First-principles data

| Formula | Space group | Case | Functional | Remark | Result | observed |
|---|---|---|---|---|---|---|
| sodium thallium fluoride NaTlF4 | R-3m | - | PBE | - | lowest optical-branch frequency at the BZ center (negative for an imaginary mode) 106.4 1/cm | - |
| cobalt aluminum silicide Co4AlSi | P-6m2 | - | LDA | - | calculated energy gap 0.0 eV | - |
| SnSi3CGe3 | Pmm2 | - | LDA | doubtful: it includes the strain energy of another functional's geometry | enthalpy of formation 0.3 eV per atom | - |
| GeSSe | - | sheet | PBE | doubtful | electron affinity (EA) 5.9 eV | - |
| bismuth lead tantalum oxide BiPb2TaO6 | Pmm2 | - | PBE | - | reciprocal of the direction-averaged inverse hole effective mass 1.280 m_e | - |
| AsSbSTe2 | R3m | P = 4 GPa | HSE06@PBE | doubtful: the step to a band edge, which was taken from another method's bands, may not hold here | calculated energy gap 0.2 eV | - |
| RbKTiCl6 | F-43m | +1% uniaxial strain along [001], other dimensions held | PBEsol | - | average nearest-neighbor distance ⟨dNN⟩ 2.588 Å; d_min(Ti–first shell) 2.335 Å; longest Ti–neighbour distance in the first coordination sphere 2.339 Å | - |
| barium nickel tungsten oxide Ba4Ni6WO16 | I-4m2 | - | r2SCAN | - | net magnetic moment μ 0.2 μ_B/atom | - |
| SnGeSi2O8 | Pmmm | - | PBEsol | - | volume per atom 9 A^3/atom | - |
| Fe-Co compound FeCo2 | I4/mmm | - | r2SCAN | - | lowest optical-branch frequency at the BZ center (negative for an imaginary mode) 162.1 1/cm | - |
| ruthenium silicide Ru2Si | Pnma | +1% (100) biaxial strain | PBEsol | - | volume per atom 13 A^3/atom | - |
| Ga4Te2SeS | P3m1 | - | PBE+D3(BJ) | - | elastic tensor component C33 33.86 GPa; elastic tensor component C44 9.98 GPa | - |
| Ti2CN | P4/mmm | P = 2 GPa | PBEsol | - | ΔV/V -0.692 % | - |
| WMoTe4 | P-6m2 | - | GW (G0W0 from PBE) | - | calculated smallest direct gap 1.287 eV | - |
| rock-salt TiC | Fm-3m | - | PBE+SOC | - | volume per atom 10 A^3/atom | volume 10.13 Å³/atom (diffraction) |
| cubic double perovskite Ba2CdOsO6 | - | P = 3 GPa | WC | - | net magnetic moment μ 0.2 μ_B/atom | - |
| Cs4HFBr2 | Cmmm | - | SevenNet-0 (machine-learned potential) | without LO-TO splitting | top zone-centre optical mode 684 1/cm | - |
| AuCu3-type ScIn3 | Pm-3m | - | CHGNet 0.3.0 (machine-learned potential) | - | volume per atom 24 A^3/atom | volume 22.18 Å³/atom (diffraction) |
| Fe-Co-Ni compound Fe5Co4Ni | R-3m | - | PBEsol | - | net magnetic moment μ 2.1 μ_B/atom | Fe5Co4Ni (alloy, Im-3m): saturation moment per atom 2.126 μB (300 K, VSM saturation at room temperature) |
| niobium molybdenum oxide NbMoO4 | Pmn2_1 | - | PET-MAD-S 1.6 (machine-learned potential) | - | lowest optical-branch frequency at the BZ center (negative for an imaginary mode) 102.3 1/cm | - |
| zinc hafnium phosphide ZnHfP2 | R3m | - | PBE | - | static relative permittivity 16 | - |
| tetragonal PbTiO3 | P4mm | -1% biaxial strain in the (001) plane | SCAN | - | volume per atom 13 A^3/atom | unstrained PbTiO3 (P4mm): volume 12.63 Å³/atom (diffraction) |
| In2ClBr | - | sheet, +1% biaxial strain in its plane | r2SCAN | - | average nearest-neighbor distance ⟨dNN⟩ 2.859 Å; geometric thickness (center to center of the outermost atoms) 3.482 Å; d_min(Cl–first shell) 2.819 Å; longest Cl–neighbour distance in the first coordination sphere 3.253 Å | - |
| zirconium tin oxide ZrSn3O8 | P-4m2 | - | r2SCAN | - | calculated energy gap 2.6 eV | - |
| Sn2SiGeO8 | Pmmm | +2% biaxial strain in the (001) plane, other dimensions held | PBEsol | - | strain-induced change in total energy 14.71 meV per atom; average in-plane stress (tensile positive) 11.18 GPa | - |
| HgZnSeTe | P3m1 | - | PBE0 | - | calculated smallest direct gap 0.956 eV | - |
| Ba4Y2ScAlSe10 | Cm | - | optB88-vdW | doubtful: it includes the strain energy of another functional's geometry | enthalpy of formation -2.1 eV per atom | - |
| Ta-Nb-Mo-Co compound TaNb2MoCo8 | R3m | (0001) plane strained biaxially by +2%, remaining dimensions unchanged | PBEsol | - | DOS near EF (about ±0.4 eV) 1.541 states/eV per atom; DOS spin polarization near EF -6.10 %; maximum spin magnetic moment on a single atom 0.467 μB; strain-induced change in total energy 17.17 meV per atom; average in-plane stress (tensile positive) 11.38 GPa | - |
| ZnSiSe3 | - | 2D sheet | PBEsol | doubtful | work function φ 5.1 eV | - |
| Mo3Ti | Pm-3n | - | EAM (force field) | - | volume per atom 16 A^3/atom | - |
| Nb3CN2 | Pmmm | - | MACE-MPA-0 (machine-learned potential) | - | enthalpy of formation -0.8 eV per atom | - |
| ordered W0.5Mo0.5Se0.5TeS0.5 | P3m1 | - | rev-vdW-DF2 | doubtful | conduction-band effective mass 0.55 m_e | - |